Calculated properties

Formula; Symmetry; Case; Functional; Remark; Result; expt.
ordered PbSe0.25S0.5Te0.25; Pmmm; -; DFT (PBEsol); -; E_form -0.46 eV/atom; -
Pd2TaV2; Fmmm; -; hybrid DFT (HSE06); -; "DOS within ~0.4 eV of EF 0.629 states/eV per atom; highest zone-center phonon frequency of the computed cell 264.2 cm-1; Ta3Pd2–V3Pd2 mixing energy (I4/mmm endmembers as reference) 83.34 meV atom⁻¹"; -
Al3Cu4W; I4/mmm; -; r²SCAN+rVV10; -; DOS within ~0.2 eV of EF 0.308 states/eV per atom; -
Cd6SSe3Te2; P31m; -; HISS; -; volume per atom 29.8 Å³/atom; -
HfTiIn; P4/nmm; -; DFT (r2SCAN); -; E_form -0.02 eV/atom; -
Cl6CrMg; R-3; -; hybrid DFT (HSE06); doubtful: the run may have ended in a false, metastable or unconverged electronic or spin state; "DOS within ~0.2 eV of EF 0.392 states/eV per atom; max. atomic spin moment ms 2.755 μ_B"; -
AgAlCu2S4; I-42m; -; DFT (PBEsol); -; "theoretical density 4.327 g/cc; average nearest-neighbor distance ⟨dNN⟩ 2.278 Å; length of lattice vector a 5.365 Å; cell length c 10.40 Å; average distance from the Cu site to its 4 nearest neighbors 2.253 Å"; -
MnNi7; Fm-3m; (001) in-plane biaxial strain of -2.25%; PBEsol+DMFT; -; theoretical bandgap 0.00 eV; -
IrNaSe2; R-3m; -; DFT (PBEsol); -; theoretical bandgap 0.63 eV; -
Sc2InAlN4; P3m1; at 4 GPa; DFT (r2SCAN); doubtful: the cell's symmetry or starting geometry may have kept it from a lower structure; volume per atom 13.4 Å³/atom; -
ordered In0.5Ga1.5Sb; P-3m1; -; SevenNet-l3i5 (machine-learned potential); -; E_form 0.05 eV/atom; -
Cu3PSe4; P-43m; -; TPSS; -; volume per atom 21.1 Å³/atom; Cu3PSe4 (Pmn21): volume = 20.39 Å³/atom (diffraction)
BaPdLi2; R-3m; on the lattice of BaPdAg2; DFT (r2SCAN); -; "average nearest-neighbor distance ⟨dNN⟩ 2.850 Å; average distance from the Li site to its 10 nearest neighbors 3.058 Å"; -
Na8Se3O; Pm-3m; -; HSE06@PBE; -; theoretical bandgap 2.55 eV; -
Pd2Si (palladium silicide); P4/nmm; -; PET-OMat-S (machine-learned potential); -; bulk modulus B 162 GPa; -
Ag4Zn2Si2Se3S5; P1; +4.5% uniaxial strain along [100]; mTASK; -; theoretical minimum direct energy gap 2.922 eV; -
ordered Ba0.5Sr0.5Te; P4/mmm; -; DFT (PBEsol); -; volume per atom 39.2 Å³/atom; -
Al2SeTe3Zn; P1; uniaxial [001] strain of -1.5%; DFT (r2SCAN); -; "softest optical mode frequency at q = 0 (negative if unstable) 66.05 cm-1; average high-frequency dielectric constant 6.922; long-wavelength refractive index n∞ averaged over polarisation directions 2.631"; -
AuCaP; P6_3/mmc; -; PET-OMAD-S (machine-learned potential); without LO-TO splitting; highest-frequency Γ mode without LO–TO splitting 262 cm-1; -
Ba3Hf2SnO9; P-3m1; -; r²SCAN+D3(BJ)-ATM; doubtful: it includes the strain energy of another functional's geometry; E_form -3.32 eV/atom; -
Cu2InLaO4; P-3m1; (0001) in-plane biaxial strain of +1.5%; DFT (PBEsol); -; softest optical mode frequency at q = 0 (negative if unstable) 28.78 cm-1; -
ordered CdSnP1.5Sb0.5; C2; -; r²SCAN0; -; theoretical minimum direct energy gap 1.540 eV; -
rock-salt InP; Fm-3m; -; optB86b-vdW; without LO-TO splitting; highest-frequency Γ mode without LO–TO splitting 164 cm-1; InP (zinc blende (B3), F-43m): highest zone-centre phonon = 306.9 cm⁻¹ (confocal micro-Raman)
Ga2LuZn; P4/mmm; -; hybrid DFT (HSE06); -; "DOS within ~0.2 eV of EF 0.212 states/eV per atom; average Fermi velocity 11.22 10⁵ m/s; Hill shear modulus 57.93 GPa; VRH-averaged elastic modulus E 138.6 GPa; elastic tensor component C11 141.4 GPa; elastic tensor component C12 40.84 GPa"; -
PtSn4; Ccce; -; DFT (r2SCAN); -; DOS within ~0.4 eV of EF 0.315 states/eV per atom; -
Cd5ZnSe2S2Te2; Cm; -; DFT (PBEsol); -; bulk modulus B 52 GPa; -
CNTiV; R3m; under 2.5 GPa; SevenNet-l3i5 (machine-learned potential); -; volume per atom 9.3 Å³/atom; -
CdZn2S3; P3m1; -; DFT (LDA); -; theoretical bandgap 1.28 eV; -
ordered In0.75Ga0.25Te0.25Se0.25S0.5; Pm; -; DFT (LDA); doubtful: it relaxed to a cell whose proportions differ from the given one's by over 8%; E_form -0.47 eV/atom; -
Li2CaSnTe2Se2; Fmm2; -; DFT (PBEsol); -; bulk modulus B 27 GPa; -
Ga2Na2OSe3; C2; under uniaxial strain of +1% in the [010] direction, other dimensions fixed; HISS+SOC; -; theoretical bandgap 3.18 eV; -
F5KORb2Zr; I4mm; -; hybrid DFT (HSE06); -; theoretical bandgap 6.26 eV; -